Computed values

According to MACE-MPA-0+D3(BJ) (machine-learned potential), BaRhO6I (space group P312) (remark: without LO-TO splitting) has an ω_max(Γ) of 593 cm-1.
At the HSE level, Cs2AgCl7 (space group I4/mmm) (+0.8% [001] uniaxial strain) shows a calculated smallest direct gap of 1.826 eV.
According to r²SCAN, Sc2In2AlN5 (space group R-3m) (at 3 gigapascals) has a lattice parameter a of 3.168 Å, a c lattice constant of 38.49 Å, a crystallographic density Dx of 6.202 g/cc, an average nearest-neighbor distance of 2.216 Å, a smallest first-neighbour distance of indium of 2.284 Å and a longest In bond length in the first coordination shell of 2.288 Å.
According to MACE-MPA-0 (machine-learned potential), Lu2Pd2Ge (space group Immm) has a Voigt–Reuss–Hill shear modulus of 31.18 GPa, a VRH-averaged elastic modulus E of 85.02 GPa, a Hill-averaged Poisson ratio of 0.363, a vL (polycrystal) of 3.695 km s⁻¹, a vt (polycrystal) of 1.712 km s⁻¹ and an elastic-constant Debye temperature TD of 212.1 K.
According to mBEEF, SrLa2HfO6 (space group R3) has a calculated band gap of 4.97 eV.
According to r2SCAN+D3(BJ)-ATM, TaNb2Si2 (space group P4/mbm) has a DOS within ~0.2 eV of EF of 0.556 states/eV per atom.
According to HSE, MgZr2Rh (space group P4mm) (+1.5% [110] uniaxial strain) (remark: without LO-TO splitting) has an ω_max(Γ) of 285 cm-1.
In the lab, SiC (24-layer polytype, R3m) shows a volume of 10.37 Å³/atom (diffraction). At the PET-OMAD-S (machine-learned potential) level, SiC (space group Pnnm) shows a mean atomic volume of 10.8 Å^3/atom.
According to GGA-PBEsol, NbW2C (space group Cmcm) has an elastic-constant Debye temperature TD of 404.1 K.
At the r²SCAN level, Co4Al5Si3 (space group P-43m) shows a crystallographic density Dx of 4.566 g/cc, an average nearest-neighbor distance of 2.358 Å, a lattice parameter a of 5.490 Å, an average distance d_avg from Si to the 4 nearest atoms of 2.358 Å and an average distance d_avg from Al to the 4 nearest atoms of 2.389 Å.
According to r²SCAN, Y2Sc2AlN5 (space group R-3m) has a formation energy from the elements of -1.82 eV/atom.
At the HSE level, In2PdNi (space group P4/mmm) shows a mean atomic volume of 16.4 Å^3/atom.
At the r²SCAN level, RhAgTe4 (space group P2/m) shows a DOS within ~0.4 eV of EF of 0.335 states/eV per atom.
Measurements on MnNi3 (Pm-3m) find a volume of 11.60 Å³/atom (diffraction). At the HSE12s level, L12 MnNi3 shows a mean atomic volume of 12.1 Å^3/atom.
According to HISS+SOC, Ta2Au (space group P4/nmm) has a DOS within ~0.2 eV of EF of 0.456 states/eV per atom.
At the r2SCAN+rVV10 level, Sn2Si5Ge (space group Pm) (remark: doubtful: it includes the strain energy of another functional's geometry) shows a ΔE_mix vs. R3m SnGe3 and R3m SnSi3 of 9.324 meV per atom.
At the r²SCAN level, GaAl2B2P5 (space group R3m) (using the GaAl2B2As5 cell parameters) shows a calculated smallest direct gap of 1.004 eV.
According to r²SCAN, SrCN2 (space group C2/m) has an elastic-constant Debye temperature TD of 266.5 K.
According to HISS, AuIn2 (space group Fm-3m) (+1.6% [111] uniaxial strain) (remark: doubtful) has a total energy per atom referenced to zero strain of 1.810 meV per atom.
According to r²SCAN, La3SbBiAs (space group C2/c) has a lattice parameter a of 7.956 Å, a b of 13.74 Å, a c lattice constant of 7.904 Å, a crystallographic density Dx of 6.700 g/cc, an average nearest-neighbor distance of 3.179 Å and a conventional unit-cell parameter β of 109.3 degrees.
At the r²SCAN level, Nb2Ni4Al3Ge3 (space group I4/mmm) (at 20 GPa) (remark: without LO-TO splitting) shows an ω_max(Γ) of 392 cm-1.
At the GGA-PBEsol level, HgZn4SeTe4 (space group Cm) (biaxially strained by -0.75% in the (001) plane) shows a mean atomic volume of 27.7 Å^3/atom.
At the GGA-PBEsol level, PdAgO2 (space group Pmmm) (biaxially strained by +1% in the (001) plane) (remark: without LO-TO splitting) shows an ω_max(Γ) of 545 cm-1.
Experiment gives TiN (Fm-3m) a formation enthalpy of -336.6 kJ/mol (NaCl type). According to GGA-PBEsol, delta-TiN has a formation energy from the elements of -1.95 eV/atom.